Computed values

r²SCAN+U run on wolframite-type magnesium molybdate finished: theoretical E_gap = 3.00 eV; vs measured: MgMoO4 (C2/m): band gap = 4.97 eV (single crystal, optical absorption edge)
r2SCAN run on La5IrSe4(001) slab (I4/m, No. 87) finished: E_surf = 0.58 J/m2
r2SCAN run on YTi4N5 (Immm, No. 71) finished: density = 5.57 g/cm^3, decomposition energy ΔEd (compound minus competing phases) = 132 meV per atom, cohesive energy = 6.49 eV atom⁻¹, N(EF) = 0.38 per eV per atom
r²SCAN+rVV10 run on CuAuGa2Te2Se2 (C2) finished: volume = 25.4 Å3/atom
HSE06 run on La2Y3Ru2 (C2/c) finished: volume = 27.7 Å3/atom
r²SCAN+rVV10 run on KSc4S6 (Cmcm, No. 63) finished: B0 = 69 GPa
r2SCAN run on ZrTaC2(10-14) slab (R-3m, No. 166) finished: r²SCAN adsorption energy of H = -0.022 eV
DD-r²SCANH with spin-orbit coupling run on In3GaP4 (P-43m) finished: DD-r2SCANH minimum direct gap minus fundamental gap = 0.00 eV
r2SCAN run on Y11Pd4Cd9 (Cmmm, No. 65) finished: shear modulus = 30 GPa, tensile modulus = 78 GPa
r²SCAN+U run on Na32Mn7NbO32 (P1) (remark: the magnetic order is undecided) finished: largest atomic magnetic moment = 3.12 μ_B, saturation magnetization = 0.26 T, min(E_non-FM) − EFM = 1 meV per magnetic atom
r²SCAN+rVV10 run on Cd2SbI (Pna21, No. 33) finished: volume = 37.1 Å3/atom
r2SCAN run on Ba2InO3Cl (P4/nmm) finished: volume = 19.4 Å3/atom
r2SCAN run on Ba4CoRe2O12 (R-3m, No. 166) finished: E_form = -2.47 eV atom⁻¹
r²SCAN+rVV10 run on ZrNbO4F (P2221, No. 17) finished: volume = 13.2 Å3/atom
r²SCAN+rVV10 run on LaMgSi (I4/mmm, No. 139) finished: A({001})/A_total from the Wulff construction = 35.5 %
r2SCAN run on Pm3Au5 (Cmcm, No. 63) (remark: 4f moments left out) finished: net magnetization = 0.00 μ_B/atom
r2SCAN run on Ba8IrO2 (C2/m) finished: shear modulus = 5 GPa, tensile modulus = 13 GPa
r²SCAN+rVV10 run on Ag2HgGeTe4(102) slab (I-42m, No. 121) finished: E_surf = 0.37 J/m2
r²SCAN+rVV10 run on Na6MgTi3Si2O8(PO4)4 (P1, No. 1) finished: E_form = -2.79 eV atom⁻¹
r2SCAN run on Ni3Ti-type ZrPd3(10-10) slab finished: E_surf = 1.92 J/m2
r2SCAN run on Lu3Pd2Ga9 (Immm, No. 71) finished: net magnetization = 0.00 μ_B/atom
r2SCAN run on In5As3Se3 (Pmm2, No. 25), neutral Se vacancy finished: vacancy-induced change in total magnetic moment = 0.00 μ_B
r2SCAN run on Nb2ReOs(111) slab (Fm-3m, No. 225) finished: E_surf = 3.04 J/m2
r2SCAN run on Y2Ni2In(201) slab (P4/mbm, No. 127), spin polarization neglected finished: E_surf = 1.19 J/m2
r2SCAN run on Zr9Mo4Fe (P63/mmc, No. 194) finished: particle elongation (Gibbs–Wulff construction) = 1.02, flatness of the equilibrium crystal habit = 1, Wulff area ratio A_{hkl}/A_total for the dominant form = 30 %, weighted surface energy of the Wulff shape = 2.01 J/m2, nanoparticle formation energy (size 5 nm) = 0.273 eV atom⁻¹, equilibrium crystal shape (ECS) sphericity Ψ = 0.97
r²SCAN+rVV10 run on Ag2CuSbTe4 (I-42m, No. 121), B interstitial defect finished: partial atomic volume of a single added B atom = -6.7 Å³, change in total magnetic moment of the cell on adding one B atom = 0.00 μ_B
RPA, on RPBE's structures run on CaPd2P2(112) slab (I4/mmm, No. 139), sites: 1 finished: adsorption energy of CO in the random phase approximation = -0.49 eV
r2SCAN run on NbFeB3 (Cmcm, No. 63) finished: B0 = 254 GPa
GW (G0W0 from HSE06) run on Ag2CdSnS4 (Pm, No. 6), start: HSE06 finished: theoretical E_gap = 0.76 eV
r2SCAN run on Sc4GaS2(130) slab (Cmcm, No. 63) finished: electron work function = 3.37 eV
HSE06 run on PbTi2SnO6 (Amm2) finished: theoretical E_gap = 2.48 eV
r2SCAN run on Fe3Ir (Fm-3m), (110) surface finished: r²SCAN adsorption energy of O = -0.96 eV, r²SCAN adsorption energy of N = -0.76 eV, E_ads(N) − E_ads(O) (r2SCAN) = 0.199 eV